Within MACE-MPA-0 (machine-learned potential), La2RhAl4Ge2 (#139) is found to have a Hill shear modulus of 51.21 GPa, a VRH Young's modulus of 128.5 GPa, an elastic constant C11 of 152.2 GPa, an elastic constant C12 of 55.34 GPa, an elastic constant C13 of 50.27 GPa and an elastic constant C33 of 169.0 GPa.

C4H10F4GeS2 (#14) was studied in HISS, where its electron effective mass equals 2.98 m_0.

Within B3LYP+SOC, Mg3Hg4Se7 (R3m) (R3m order with 29% unlike pairs) is found to have a calculated electronic band gap of 0.74 eV.

ordered In0.2Ga0.8P0.4As0.6 (#44) (under biaxial strain of -4.5% in the (001) plane) was studied in GGA-PBEsol, where its atomic volume equals 21.5 Å³ per atom.

WReS2Te2 (#8) (under 4 GPa pressure) was studied in rVV10, where its calculated electronic band gap equals 0.00 eV.

Within PET-MAD-S 1.6 (machine-learned potential), CaWS4 (#88) is found to have a Hill shear modulus of 16.92 GPa, a VRH Young's modulus of 44.96 GPa, an elastic constant C11 of 74.25 GPa, an elastic constant C12 of 32.74 GPa, an elastic constant C13 of 32.02 GPa and an elastic constant C33 of 55.91 GPa.

Sr2Co2In (#71) (FM spin arrangement) was studied in HSE06 hybrid DFT, where its magnetic moment equals 0.64 Bohr magnetons per atom.

TbAuCu4 (F-43m) (on the lattice of UAuCu4) was studied in r2SCAN meta-GGA, where its density of states within about 0.2 eV of the Fermi energy equals 1.405 states/eV per atom and its spin polarization around the Fermi energy equals -67.67 %.

NbW2Ge2Si4 (#42) (ε_[010] = -2.25%, uniaxial) was studied in MS-PBEl, where its density of states within about 0.2 eV of the Fermi energy equals 0.280 states/eV per atom.

CoPSiO (Pmc21) was studied in GGA-PBEsol, where its formation energy equals -0.82 eV atom⁻¹.

SbO2 (antimony dioxide) (#141) (lattice fixed to that of BiO2) was studied in DFT-LDA, where its calculated electronic band gap equals 0.00 eV. In the lab, unstrained SbO2 (Pna21) shows a band gap of 3.26 eV (powder, UV-vis absorption at room temperature).

NaGeBiTe3 (#156) (ε_[0001] = +1%, uniaxial) was studied in GGA-PBEsol, where its electron effective mass equals 0.15 m_0.

VNb3C2N2 (#156) was studied in SevenNet-l3i5 (machine-learned potential), where its K0 equals 298 GPa.

Al3In3P2N3Sb (#25) (under biaxial strain of +1% in the (100) plane) was studied in r2SCAN meta-GGA, where its density of states within about 0.4 eV of the Fermi energy equals 0.219 states/eV per atom, its E_strained − E_unstrained equals 1.610 meV per atom and its average of the two in-plane principal stresses (tension taken as positive) equals 1.406 GPa.

Within HISS, Ti6Nb3FeRu2 (#65) (-4.5% uniaxial deformation along [100], cell otherwise fixed) is found to have a calculated electronic band gap of 0.00 eV.

Within OFR2, MnRh2WO8 (#65) (-3.6% biaxial (100) strain at constant perpendicular cell length) is found to have a magnetic moment of 0.23 Bohr magnetons per atom.

Within SevenNet-l3i5 (machine-learned potential), MnFe5Ga4 (#123) (+3.38% shear, axes [100] and [001]) is found to have an E_strained − E_unstrained of 3.928 meV per atom and a shear stress τ of 3.011 GPa.

Within GGA-PBEsol, BaNbSbO6 (#149) is found to have a median optical transition energy E_med of 8.097 eV and a harmonic mean of the directional hole effective masses of 1.842 m_0.

Within r2SCAN+rVV10, Pt2NbS6 (#12) is found to have a density of states within about 0.2 eV of the Fermi energy of 0.564 states/eV per atom.

Co2Ag2CuRh (#12) was studied in HSEsol, where its magnetic moment equals 0.85 Bohr magnetons per atom.

TeI (tellurium(I) iodide) (#2) was studied in HSE06@PBE, where its calculated electronic band gap equals 1.31 eV. Experiment gives TeI (α, P-1) an optical gap of 1.32 eV (single crystal, 300 K, allowed transition, optical absorption).

Within HSE06 hybrid DFT, Li3NbS2Se2 (#9) is found to have an atomic volume of 29.4 Å³ per atom.

Within GGA-PBEsol, KPrCdSe3 (Cmcm) is found to have a ρ of 5.012 g/cm³, an average nearest-neighbor distance of 2.784 Å, an a of 4.297 Å, a unit-cell edge length b of 14.59 Å, a unit-cell edge length c of 11.19 Å and a mean K-site bond distance (CN = 13) of 3.753 Å.

Within GGA-PBEsol, V5PtC2 (#71) is found to have a lowest q = 0 optical phonon frequency ν_opt (minus sign if imaginary) of 110.4 cm^-1.